C5H6O2N2 (Ibam): calculated and measured properties

Volume: calculated: r²SCAN+rVV10 8.56 Å³/atom | lab: 8.98 Å³/atom (123 K, diffraction); 9.03 Å³/atom (100 K, diffraction); 9.01 Å³/atom (123 K, diffraction)